Computed values

At the r2SCAN level, Ge5Si4C in Imm2 shows a volume of 19.2 Å3/atom.
At the r2SCAN level, monoclinic Lu₂ZnPtO₆ in C2/m (remark: doubtful: two programs disagree under PBEsol) shows a m_e* of 1.71 mₑ.
According to HSE06, trigonal KNaPH in P3m1 (+3% axial strain along [112̄0] at fixed cross-section) has a m_e* of 0.28 mₑ.
According to PBEsol, tetragonal Ta₈Hg in I4/mmm has a volume of 17.9 Å3/atom.
At the HSE06 level, rhombohedral LaYSbP in R3m shows a volume of 28.4 Å3/atom.
At the r2SCAN level, Cu4P3S4 in P-1 shows an a-axis length of 6.337 Å, a cell length b of 6.856 Å, a lattice parameter c of 10.20 Å, a volumetric mass density of 3.939 g cm⁻³, a mean nearest-neighbour (NN) spacing of 2.147 Å and a shortest Cu–neighbor distance in the first coordination shell of 2.194 Å.
At the EAM (force field) level, monoclinic Ti₂Ni₇ in C2/m shows a volume of 12.3 Å3/atom.
At the PBEsol level, orthorhombic NbNiPd in Pmmn shows a density of states within about 0.4 eV of the Fermi energy of 0.696 states/eV per atom.
At the HSE06+D3(BJ) level, orthorhombic C₄H₃F₂N in Pbca (P = 3 GPa) shows a calculated E_g^dir of 4.491 eV.
According to SevenNet-0 (machine-learned potential), Ba2SrCaP2O in Cmcm has a VRH shear modulus G of 22.30 GPa, a Hill-averaged Young's modulus of 57.94 GPa, a highest Γ-point phonon frequency of the simulation cell of 382.9 cm^-1, a relative energy E_rel (reference: Immm ordering) of -9.684 meV atom⁻¹, an isotropic Poisson ratio (VRH) of 0.299 and an aggregate compressional wave velocity V_P of 4.320 km/s.
At the rev-vdW-DF2 level, trigonal SrB₂F₈ in P3̄m1 shows a volume of 13.0 Å3/atom. When SrB2F8 (Pbca) is measured, the volume is 11.90 Å³/atom (200 K, diffraction).
According to HSE06, tetragonal PdAu₄Ag₃ in I4/mmm (+2.4% (001) biaxial strain) has a density of states within about 0.2 eV of the Fermi energy of 0.260 states/eV per atom, a strain energy per atom of 4.412 meV atom⁻¹ and a mean biaxial stress (tension positive) of 1.067 GPa.
According to rev-vdW-DF2, hexagonal Au₂InGa₂ in P6₃/mmc (uniaxial strain ε = +2% along [0001]) has a volume of 20.9 Å3/atom.
According to HSE06, tetragonal PbTiO₃ in P4mm (shear strain of +0.75% between the [110] and [001] directions) has a calculated E_g^dir of 3.959 eV, a directional harmonic mean hole mass ⟨1/m_h*⟩⁻¹ of 0.549 mₑ, a strain energy per atom of 0.105 meV atom⁻¹ and a stress in shear of 0.341 GPa.
According to MACE-MPA-0 (machine-learned potential), tetragonal BaLuMn₂O₆ in P4/mmm (remark: without LO-TO splitting) has a top zone-centre optical mode of 536 cm^-1.
At the r²SCAN+SOC level, tetragonal Pd₂AgCu₃ in I4/mmm (I4/mmm site ordering, fraction of unlike pairs = 56%) (remark: doubtful: it includes the strain energy of another functional's geometry) shows a formation energy of -0.08 eV per atom.